Simulation summary

We ran PBEsol on LaLuO3 in P21/m (+2% biaxial strain in the (001) plane, other dimensions held) (remark: doubtful) and found that its electron effective mass is 1.43 m_e.
When Ni2Pt3Ge2Si3 in No. 65 is calculated with LDA, the DOS near EF (about ±0.2 eV) is 0.407 states/eV per atom.
When Nb2Zn2Ni2O9 in No. 165 is calculated with PBE+U, the net spin moment is 0.0 Bohr magnetons per atom.
We ran rev-vdW-DF2 on ZrPbS3 in No. 160 and found that its E_f is -1.2 eV atom⁻¹.
When Cd2SeTe in No. 156 (+0.8% equibiaxial strain in (0001)) is calculated with PBEsol, the lowest zone-center optical phonon frequency (negative if imaginary) is 29.50 1/cm.
When hafnium titanate (HfTiO4) in No. 119 (-1% equibiaxial strain in (001)) is calculated with PBEsol, the out-of-plane strain normal to (001) is 1.410 %.
When BiO2 in P42/mnm (+3.6% uniaxial strain along [001]) is calculated with WC, the DOS near EF (about ±0.2 eV) is 0.369 states/eV per atom.
When CoMnTa6C8 in No. 12 (+1% equibiaxial strain in (100)) is calculated with MACE-MPA-0 (machine-learned potential), the elastic strain energy is 2.770 meV/atom and the avg. in-plane stress (+ = tension) is 4.260 GPa.
We ran GW (G0W0 from PBE) on zinc-blende GaSb in F-43m (at 2 GPa) and found that its calculated Eg^dir is 0.931 eV. Experimentally, GaSb (zinc blende, F-43m) at ambient pressure has a band gap of 0.72 eV (300 K, optical absorption).
When GeSi5N8 in No. 6 (-0.5% equibiaxial strain in (010)) is calculated with PBEsol, the calculated band gap is 4.0 eV.
We ran PBE0@PBE on cubic perovskite cesium lead triiodide and found that its calculated Eg^dir is 2.615 eV.
We ran PBEsol on Sc2Ag2TeSe3 in No. 42 and found that its density ρ is 4.980 g cm⁻³, its mean nearest-neighbor separation is 2.597 angstrom, its unit-cell edge length a is 8.700 angstrom, its lattice parameter b is 8.734 angstrom, its lattice constant c is 11.76 angstrom and its average Sc-site bond length (4 nearest neighbors) is 2.614 angstrom.
We ran PBEsol on Ru2NbTa in No. 123 (+2.25% (001) biaxial strain, out-of-plane dimension fixed) and found that its DOS near EF (about ±0.2 eV) is 0.941 states/eV per atom and its avg. in-plane stress (+ = tension) is 11.49 GPa.
When NbTiGe4 in No. 22 (-4.5% (001) biaxial strain, out-of-plane dimension fixed) is calculated with CHGNet 0.3.0 (machine-learned potential), the elastic strain energy is 73.29 meV/atom and the avg. in-plane stress (+ = tension) is -16.93 GPa.
When GaScLa2O6 in No. 225 is calculated with PBEsol, the electron effective mass is 0.60 m_e.
We ran PBE on L12 Pd3Ti and found that its E_f is -0.6 eV atom⁻¹. In experiments on Pd3Ti (P63/mmc), the formation enthalpy is -260 kJ/mol (powder, direct synthesis calorimetry).
When Pt3LaB in No. 191 (-1.6% equibiaxial strain in (0001)) is calculated with r²SCAN, the out-of-plane strain normal to (0001) is 2.301 %.
When CdCl2-type nickel(II) chloride is calculated with vdW-DF-cx, the net spin moment is 0.7 Bohr magnetons per atom.
When FeSi-type ruthenium monosilicide in No. 198 is calculated with SCAN, the E_f is -0.7 eV atom⁻¹. As measured, RuSi (phase not stated) has a formation enthalpy of -84.098 kJ/mol.
When ZrHfGeSiO8 in No. 82 (uniaxial strain ε = -1.6% along [001]) is calculated with PBEsol, the calculated band gap is 4.3 eV.
When SnAuHo in No. 216 (+3% equibiaxial strain in (001)) is calculated with MACE-MPA-0 (machine-learned potential), the elastic strain energy is 19.18 meV/atom and the avg. in-plane stress (+ = tension) is 4.056 GPa.
When ReWS3Se in No. 156 is calculated with LDA, the cell volume per atom is 17 Å^3/atom.
We ran revTPSS on CuAl2-type CrSb2 in I4/mcm (no spin) (remark: doubtful: it includes the strain energy of another functional's geometry) and found that its energy difference ΔE relative to the ferromagnetically initialised solution is 226.3 meV per Cr atom.
We ran PBE+U on NaNiTiO4 in Imma and found that its unit-cell edge length a is 5.952 angstrom, its lattice parameter b is 6.053 angstrom and its lattice constant c is 9.129 angstrom.
When PtZrS2Se2 in No. 12 (-1% equibiaxial strain in (100)) is calculated with CHGNet 0.3.0+D3(BJ) (machine-learned potential), the elastic strain energy is 0.887 meV/atom and the avg. in-plane stress (+ = tension) is -0.769 GPa.
When MoTi3 in No. 225 is calculated with r²SCAN (remark: doubtful), the DOS near EF (about ±0.2 eV) is 1.309 states/eV per atom, the avg. Fermi velocity vF is 3.784 10⁵ m/s, the spin polarization near the Fermi level is 20.57 % and the highest spin moment of any atom is 1.062 μ_B.
When Ga3InCu4O8 in No. 164 is calculated with PBEsol, the unit-cell edge length a is 3.052 angstrom, the lattice constant c is 23.01 angstrom, the density ρ is 6.316 g cm⁻³, the mean nearest-neighbor separation is 1.891 angstrom, the shortest center-to-vertex distance in the O coordination polyhedron is 1.835 angstrom and the distance from O to its farthest first-shell neighbor is 2.018 angstrom.
We ran vdW-DF-cx on Al3As2Sb in No. 156 and found that its electron effective mass is 0.10 m_e.
We ran SevenNet-l3i5 (machine-learned potential) on Ag4PdCoSn2 in Pm and found that its arithmetic mean of the Voigt and Reuss shear moduli is 19.01 GPa, its Young's modulus (Voigt–Reuss–Hill average) is 53.79 GPa, its νH is 0.415, its longitudinal sound speed in the polycrystalline material is 3.652 km s⁻¹, its transverse acoustic velocity vT in polycrystalline form is 1.393 km s⁻¹ and its θD from elastic constants is 180.6 K.
We ran r²SCAN on HgMoTa2 in No. 225 (4 GPa) and found that its calculated band gap is 0.0 eV.
We ran PBE on L10 ZnPt (+0.5% equibiaxial strain in (001)) and found that its cell volume per atom is 15 Å^3/atom. Experiment gives unstrained ZnPt (P4/mmm) a volume of 14.40 Å³/atom (diffraction).
When GeSc2Te4 in No. 119 is calculated with PBEsol, the cell volume per atom is 28 Å^3/atom.